DFT results

Calculations on Mg4YSc3Ir2 [Amm2] (-2.25% biaxial strain in the (010) plane) with hybrid DFT (HSE06) yield an atomic volume of 21.2 Å^3/atom.
Calculations on Ti3Cr2 [R-3m] (on the lattice of Ti3Mo2) with hybrid DFT (HSE06) (remark: without LO-TO splitting) yield an ω_max(Γ) of 291 1/cm.
Calculations on Bi2 S2 Se1 [R3̄m, no. 166] (uniaxial [11̄00] strain of +1.6%) with rVV10 (remark: without LO-TO splitting) yield an ω_max(Γ) of 238 1/cm.
Calculations on CuAsS2 [Pnma] with PET-MAD-S 1.6 (machine-learned potential) (remark: without LO-TO splitting) yield an ω_max(Γ) of 375 1/cm.
With HSE06+BSE, we obtain for Cl1 Cs1 O3 [R3m, no. 160] (at the lattice parameters of CsO₃Br) a binding energy of the lowest zero-momentum exciton of 3.111 eV, a spectral position of the lowest-energy bright exciton of 4.921 eV and an index of refraction n at a wavelength of 589 nm accounting for electron-hole attraction of 1.649. Experimentally, unstrained Cl1 Cs1 O3 (R3m) has a refractive index of 1.508 (powder, at 589 nm, along c, grain immersion in white light).
Calculations on Au1 Ba2 P1 [Fm3̄m, no. 225] (-0.75% isotropic strain within the (111) plane) with DFT (r2SCAN) (remark: without LO-TO splitting) yield an ω_max(Γ) of 146 1/cm.
Calculations on In1 Nb1 O4 [F4̄3m, no. 216] with DFT (PBEsol) yield a static dielectric constant κ of 4.1.
Calculations on delafossite AgAlO₂ [R3̄m, no. 166] (-1% isotropic strain within the (0001) plane) with PET-OMat-S+D3(BJ) (machine-learned potential) yield an atomic volume of 10.9 Å^3/atom. Experiment gives unstrained AgAlO2 (P63/mmc) a volume of 11.09 Å³/atom (diffraction).
With HSE06+BSE, we obtain for Ca1 O8 Sc4 Sr1 [F4̄3m, no. 216] a binding energy of the lowest zero-momentum exciton of 0.885 eV, a spectral position of the lowest-energy bright exciton of 4.937 eV and an index of refraction n at a wavelength of 589 nm accounting for electron-hole attraction of 1.971.
Calculations on Cd1 Mg1 O4 Zn2 [P3m1, no. 156] with DFT (r2SCAN) yield a calculated E_g of 0.86 eV.
Calculations on ScIn2YN4 [R3m] with mBEEF yield an atomic volume of 12.9 Å^3/atom.
With SevenNet-l3i5 (machine-learned potential), we obtain for Pb1 Te1 [P6₃/mmc, no. 194] (uniaxial [112̄0] strain of +1.6%) an atomic volume of 35.7 Å^3/atom. When unstrained Pb1 Te1 (Fm-3m) is measured, the volume is 29.18 Å³/atom (diffraction).
With DFT (r2SCAN), we obtain for InAl3Sb4 [I-42m] (-2% biaxial strain in the (100) plane) an elastic strain energy of 6.505 meV atom⁻¹ and an average in-plane stress (tensile positive) of -1.733 GPa.
Calculations on Ca2TaN3 [C2/c] with DFT (r2SCAN) yield a lowest q = 0 optical phonon frequency ν_opt (minus sign if imaginary) of 97.27 1/cm.
Calculations on HfZr2TiN2 [Amm2] with LAK (remark: doubtful: it includes the strain energy of another functional's geometry) yield an enthalpy of formation of -1.28 eV atom⁻¹.
Calculations on NiPt5Fe2 [I4/mmm] (-1.2% biaxial strain in the (001) plane) with EAM (force field) yield a lowest q = 0 optical phonon frequency ν_opt (minus sign if imaginary) of 61.27 1/cm.
Calculations on Ba1 Na1 O6 Zr2 [P4/mmm, no. 123] (at the lattice parameters of NaBaNb₂O₆) with DFT (r2SCAN) yield a density of states within about 0.2 eV of the Fermi energy of 0.657 states/eV per atom.
With MACE-MPA-0 (machine-learned potential), we obtain for A15 Ta₃Au (uniaxial [001] strain of +0.5%) an elastic strain energy of 0.309 meV atom⁻¹ and a uniaxial stress (+ tensile, − compressive) of 1.136 GPa.
Calculations on ordered AgSi₀.₅Sn₀.₅ [P4/mmm, no. 123] with HISS yield a calculated E_g of 0.00 eV.
With hybrid DFT (HSE06), we obtain for In3 Pd2 [P3̄m1, no. 164] (uniaxial [112̄0] strain of +2%) a lowest q = 0 optical phonon frequency ν_opt (minus sign if imaginary) of 84.50 1/cm.
Calculations on LiNbO3-type ZnGeO₃ (uniaxial [112̄0] strain of +1%) with DFT (PBEsol) yield an elastic strain energy of 0.899 meV atom⁻¹ and a uniaxial stress (+ tensile, − compressive) of 3.012 GPa.
Calculations on Al4 Ni1 Pt1 Rh2 [R3̄m, no. 166] (under +1.5% shear between [11̄00] and [0001]) with PBEsol+DMFT yield a maximum dynamically screened moment of a d shell in the paramagnetic state of 0.124 Bohr magnetons, a max. instantaneous d moment of 1.100 Bohr magnetons and a quasiparticle mass enhancement of 1.160.
With r2SCAN+D3(BJ), we obtain for Au1 In2 O6 Sc1 [P1̄, no. 2] a one-third of the trace of the high-frequency dielectric tensor of 5.363 and a mean long-wavelength refractive index of 2.316.
Calculations on Hg2 S1 Se3 Te2 [Cm, no. 8] with rVV10 yield an enthalpy of formation of -0.08 eV atom⁻¹.
With MACE-MPA-0 (machine-learned potential), we obtain for O6 Pb1 Ru1 Sc2 [R3, no. 146] a lowest q = 0 optical phonon frequency ν_opt (minus sign if imaginary) of 64.37 1/cm.
Calculations on Ba1 Pt2 Zn2 [I4/mmm, no. 139] with DFT (r2SCAN) yield a lattice parameter a of 4.367 angstrom, a lattice parameter c of 10.96 angstrom, a mass density of 10.46 g/cm³ and a mean NN distance of 2.742 angstrom.
Calculations on Ba2 Zn3 [P3̄m1, no. 164] with DFT (PBEsol) yield a Voigt-Reuss-Hill Poisson ratio ν_VRH of 0.290.
With hybrid DFT (HSE06), we obtain for CdIrNiPb [F-43m] an atomic volume of 16.7 Å^3/atom.
Calculations on C1 Ga1 O1 Y1 [R3̄m, no. 166] with DFT (PBEsol) (remark: without LO-TO splitting) yield an ω_max(Γ) of 649 1/cm.
Calculations on Au1 Co1 P1 [P4/nmm, no. 129] with PET-OMat-S (machine-learned potential) (remark: without LO-TO splitting) yield an ω_max(Γ) of 369 1/cm.
With r2SCAN+D3(BJ), we obtain for S1 Se1 Te2 Zn4 [I4̄2m, no. 121] (remark: doubtful: it includes the strain energy of another functional's geometry) an enthalpy of formation of -0.68 eV atom⁻¹.
With HISS+SOC, we obtain for Cu2 Hf1 Rb2 S4 [C222, no. 21] a calculated E_g of 3.70 eV.